First-principles data

| formula | symmetry | system | measured | method | result |
|---|---|---|---|---|---|
| Ta3Ru | Pm-3n | - | - | PET-OMAD-S (machine-learned potential) | bulk modulus K 221 GPa |
| NiAs-type niobium(II) sulfide | - | (10-10)-plane biaxial strain: +1.5% | unstrained NbS (P63/mmc): volume = 15.42 Å³/atom (diffraction) | vdW-DF3-opt1 | volume 15.6 Å³/atom |
| Ge2C3 | R3m | - | - | optPBE-vdW | ΔEf 0.69 eV atom⁻¹ |
| LiCaSb | P4/nmm | - | - | HSE06 | computed band gap Eg 1.46 eV |